Simulation summary

FeB-type TiB by revPBE → volume 10.8 Å3/atom; vs experiment: volume 10.67 Å³/atom (diffraction)
siderite (FeCO₃) (R3̄c, #167) by revPBE (remark: of the electrons alone, at long wavelengths) → RI 2.17, double refraction 0.414; vs experiment: refractive index 1.79 (siderite, at 589 nm, mean of principal indices), size of the birefringence 0.239 (siderite, at 589 nm)
tetragonal CsAuI3 perovskite (I4/mmm) by r²SCAN+rVV10 → lattice constant a 8.216 Å, cell parameter along the c axis 11.992 Å; vs experiment: a = 8.285, c = 12.085 Å (tetragonal distorted perovskite, single crystal, 298 K, single-crystal X-ray diffraction)
CdCl2-type NiCl₂ (R3̄m, #166) by r²SCAN → formation enthalpy -1.07 eV atom⁻¹; vs experiment: formation enthalpy -305 kJ/mol (trigonal, 298 K)
Hg₃Se₂Br₂ (C2/m, #12) by BLYP (remark: it relaxed far from the starting structure) → volume 36.5 Å3/atom; vs experiment: volume 28.79 Å³/atom (diffraction)
alpha-Zn₃P₂ (P4₂/nmc, #137) by PBE+D3 → volume 18.0 Å3/atom; vs experiment: volume 18.59 Å³/atom (diffraction)
tetragonal RbH₂PO₄ by r²SCAN+D4 → lattice constant a 7.527 Å, cell parameter along the c axis 7.229 Å; vs experiment: a = 7.608, c = 7.296 Å (298 K)
Au₂Er (I4/mmm, #139) by PBE+D3 → lattice constant a 3.660 Å, cell parameter along the c axis 8.928 Å; vs experiment: a = 3.665, c = 8.932 Å (CaC2 type)
USi₃ (Pm3̄m, #221) by HSEsol → local spin moment on U 1.31 μB
cubic Laves phase Pt₂La by r²SCANh → formation enthalpy -1.21 eV atom⁻¹
wurtz-stannite CdLi₂GeS₄ by optB86b-vdW → formation enthalpy -0.90 eV atom⁻¹
Cs2HfF6 (P-3m1) by r²SCAN+D4 → highest Γ phonon frequency (with NAC) 582 1/cm
aluminate sodalite WAl₆Ca₄O₁₆ (I4̄3m, #217) by r²SCAN+rVV10 → formation enthalpy -3.19 eV atom⁻¹
MgCs₂Ge₃Se₈ (P2₁2₁2₁, #19) by r²SCAN+D3 → volume 31.0 Å3/atom; vs experiment: volume 30.95 Å³/atom (293 K, diffraction)
ZnBr₂ (I4₁/acd, #142) by revPBE (remark: it relaxed far from the starting structure) → formation enthalpy -0.94 eV atom⁻¹; vs experiment: formation enthalpy -328 kJ/mol (298 K)
HfB₂O₅ (P2₁/c, #14) by r²SCAN+rVV10, corrected for spin-orbit coupling → calculated band gap 4.98 eV
body-centered tetragonal NbO₂ (I4₁/a, #88) by r²SCAN+D4 → bulk modulus B_0 240 GPa; vs experiment: bulk modulus 236 GPa (distorted rutile (alpha), single crystal, ultrasonic measurements)
Gd₂Ba₃P₄S₁₆ (Pbcn, #60) by rVV10 → volume 25.4 Å3/atom; vs experiment: volume 24.87 Å³/atom (293 K, diffraction)
WCaO₄ (I4₁/a, #88), with r2SCAN cell and atomic positions by LC-ωPBE → calculated minimum direct energy gap 11.39 eV
SnNiZr half-Heusler by vdW-DF3-opt2 → formation enthalpy -0.72 eV atom⁻¹
orthorhombic GeS₂ (Fdd2, #43) by optB88-vdW → lattice constant a 11.892 Å, lattice parameter b 22.728 Å, cell parameter along the c axis 6.859 Å; vs experiment: a = 11.66, b = 22.34, c = 6.86 Å (diffraction, on the paper's own axes)
orthorhombic LaGaO3 (Pnma) by PBE → lattice constant a 5.586 Å, lattice parameter b 7.879 Å, cell parameter along the c axis 5.560 Å; vs experiment: a = 3.875 Å (perovskite, on the paper's own axes)
SnCs₂I₆ (Fm3̄m, #225) by SCAN → formation enthalpy -1.02 eV atom⁻¹
In₂Te₃ (Imm2, #44), structure from r2SCAN with the rVV10 vdW correction by CAM-B3LYP → calculated band gap 3.31 eV; vs experiment: In2Te3 (α, F-43m): band gap 1.2 eV (0 K)
MgBaF₄ (Cmc2₁, #36) by RPBE → formation enthalpy -3.59 eV atom⁻¹
dimorphite (As4S3) (Pnma) by AM05 (remark: it relaxed far from the starting structure) → volume 65.0 Å3/atom; vs experiment: volume 26.28 Å³/atom (diffraction)
AlSb (F-43m), on the r2SCAN+rVV10 structure by r²SCAN+rVV10 with independent particles and r²SCAN+rVV10's gap (remark: at long wavelengths) → RI 3.24, double refraction 0.000; vs experiment: refractive index 3.5 (at the band-gap photon energy)
InBiBa₂Se₅ (Cmc2₁, #36) by optB86b-vdW → lattice constant a 4.336 Å, lattice parameter b 19.101 Å, cell parameter along the c axis 13.171 Å; vs experiment: a = 4.328, b = 19.117, c = 13.181 Å (293 K, diffraction, on the paper's own axes)
FeNaO₂ (Pna2₁, #33) by r²SCAN+rVV10 → lattice constant a 5.638 Å, lattice parameter b 7.058 Å, cell parameter along the c axis 5.339 Å; vs experiment: a = 5.672, b = 7.136, c = 5.377 Å (diffraction, on the paper's own axes)
Tl₂TeBr₆ (P4/mnc, #128) by MS2 → lattice constant a 7.394 Å, cell parameter along the c axis 11.093 Å; vs experiment: a = 7.468 Å (X-ray powder diffraction)
CsSbS₂ (P2₁/c, #14), structure from r2SCAN with the rVV10 vdW correction by HSE06 → calculated band gap 2.63 eV
MoAg₂O₄ (Fd3̄m, #227) by PBE+U → volume 15.0 Å3/atom; vs experiment: volume 14.45 Å³/atom (298 K, diffraction)